First-principles data

## proustite silver thioarsenite
HSE06@PBE results
theoretical largest eigenvalue gap in the neighborhood of the Fermi level: 1.663 eV
theoretical E_gap (HOMO-LUMO): 1.663 eV
measured: band gap 1.85 eV (proustite, powder, diffuse reflectance spectroscopy)

## La2O3 in P6/mmm
PW91 results
theoretical largest eigenvalue gap in the neighborhood of the Fermi level: 1.603 eV
theoretical E_gap (HOMO-LUMO): 1.603 eV
measured: La2O3 (P-3m1): band gap 6.0 eV (indirect, approximate)

## MgO3Zn2 in R3, no. 146, neutral vacant O site (Va_O) (site 1 of 4), periodic cell with 24 atoms
DFT-PBE results
theoretical largest eigenvalue gap in the neighborhood of the Fermi level: 1.640 eV
theoretical E_gap (HOMO-LUMO): 1.640 eV
measured: MgO3Zn2 (alloy, P63mc): band gap 3.99 eV (film, optical transmission)

## CdGeO6SnZn in R3, no. 146
PBE0@PBE results
theoretical largest eigenvalue gap in the neighborhood of the Fermi level: 3.758 eV
theoretical E_gap (HOMO-LUMO): 3.758 eV

## MoSSe3W in P3m1, no. 156
DFT (LDA) results
theoretical largest eigenvalue gap in the neighborhood of the Fermi level: 0.692 eV
theoretical E_gap (HOMO-LUMO): 0.692 eV

## ZnMgSeTe in P3m1
DFT-PBE results
theoretical largest eigenvalue gap in the neighborhood of the Fermi level: 0.472 eV
theoretical E_gap (HOMO-LUMO): 0.472 eV

## GeO4Si in C2, no. 5, Ga replacing Si (Ga_Si), site fraction 1/6
DFT-PBEsol results
theoretical largest eigenvalue gap in the neighborhood of the Fermi level: 3.822 eV
theoretical E_gap (HOMO-LUMO): 0.000 eV

## MgO in Fm-3m, neutral O interstitial, 54-atom cell
AM05 results
theoretical largest eigenvalue gap in the neighborhood of the Fermi level: 4.020 eV
theoretical E_gap (HOMO-LUMO): 4.020 eV
measured: undoped MgO (rock-salt, Fm-3m): band gap 7.8 eV (approximate)

## magnesium indium sulfide in I41/amd, no. 141, Se replacing S (Se_S), site fraction 1/16
HSE06@PBE results
theoretical largest eigenvalue gap in the neighborhood of the Fermi level: 2.479 eV
theoretical E_gap (HOMO-LUMO): 2.479 eV

## β-lithium gallate, Mn replacing Li (Mn_Li), site fraction 1/8
mBJ results
remark: doubtful: the moment doesn't fit the electron count, so bands are partly filled on this k-mesh
theoretical largest eigenvalue gap in the neighborhood of the Fermi level: 2.970 eV
theoretical E_gap (HOMO-LUMO): 0.000 eV
measured: undoped LiGaO2 (Pna21): band gap 5.2 eV

## θ-alumina in C2/m, no. 12, Ga replacing Al (Ga_Al) (4-fold site), site fraction 1/16
HSE06@PBE results
theoretical largest eigenvalue gap in the neighborhood of the Fermi level: 6.021 eV
theoretical E_gap (HOMO-LUMO): 6.021 eV
measured: undoped Al2O3 (θ, C2/m): band gap 7.4 eV

## AlGaN2 in P3m1, no. 156, neutral vacant Al site (Va_Al), periodic cell with 36 atoms
HSE06@PBE results
theoretical largest eigenvalue gap in the neighborhood of the Fermi level: 1.975 eV
theoretical E_gap (HOMO-LUMO): 0.579 eV
total spin moment m_s of the cell: 3 Bohr magnetons
maximum atom-resolved spin moment: 0.235 Bohr magnetons